{"compound": "CsVPS5", "space_group": "P-1", "method": "HSE", "calculated least direct gap [eV]": 1.59}
{"compound": "rhombohedral lithium niobite", "space_group": "R3m", "method": "HSE", "calculated least direct gap [eV]": 2.45, "calculated band gap with spin-orbit coupling [eV]": 2.39}
{"compound": "RuOClF", "space_group": "Imm2", "method": "HSE", "calculated least direct gap [eV]": 2.27}
{"compound": "schaurteite (Ca3Ge(SO4)2(OH)6·3H2O)", "method": "HSE", "calculated least direct gap [eV]": 6.78, "calculated band gap with spin-orbit coupling [eV]": 6.78}
{"compound": "monoclinic Na2CeTbSe4", "space_group": "P2/m", "method": "HSE", "remark": "4f levels left out", "calculated least direct gap [eV]": 2.72}
{"compound": "orthorhombic Fr3NaCl4", "space_group": "Amm2", "method": "HSE", "calculated least direct gap [eV]": 5.62, "calculated band gap with spin-orbit coupling [eV]": 5.49, "calculated least direct gap with spin-orbit coupling [eV]": 5.49}
{"compound": "NiF3", "space_group": "C2", "method": "HSE", "calculated least direct gap [eV]": 2.11}
{"compound": "monoclinic CsAgBe2F6", "space_group": "C2/c", "method": "HSE", "calculated least direct gap [eV]": 5.43, "calculated band gap with spin-orbit coupling [eV]": 5.32}
{"compound": "monoclinic Pb2CuPuO8", "space_group": "C2/m", "method": "HSE", "calculated least direct gap [eV]": 2.19}
{"compound": "monoclinic Ca2InSbO6", "space_group": "C2/m", "method": "r²SCAN", "calculated least direct gap [eV]": 3.12, "calculated band gap with spin-orbit coupling [eV]": 2.94, "measured": "Ca2InSbO6 (P21/c): band gap 4.5 eV (powder, diffuse reflectance)"}
{"compound": "triclinic C12H15N5O5", "space_group": "P-1", "method": "HSE", "calculated least direct gap [eV]": 2.71, "calculated band gap with spin-orbit coupling [eV]": 2.66}
{"compound": "FeB4O7", "space_group": "P21/m", "method": "HSE", "calculated least direct gap [eV]": 4.02}
{"compound": "orthorhombic Sr5As4", "space_group": "Cmce", "method": "HSE", "calculated least direct gap [eV]": 1.43, "calculated band gap with spin-orbit coupling [eV]": 1.04}
{"compound": "orthorhombic MgScGaO4", "space_group": "Imma", "method": "HSE", "calculated least direct gap [eV]": 4.78, "calculated band gap with spin-orbit coupling [eV]": 4.78}
{"compound": "half-Heusler HfCoSb", "method": "HSE", "calculated least direct gap [eV]": 2.49, "calculated band gap with spin-orbit coupling [eV]": 1.44, "calculated least direct gap with spin-orbit coupling [eV]": 2.43}
{"compound": "triclinic C16H13ClN2S", "space_group": "P-1", "method": "HSE", "calculated least direct gap [eV]": 2.45, "calculated band gap with spin-orbit coupling [eV]": 2.42}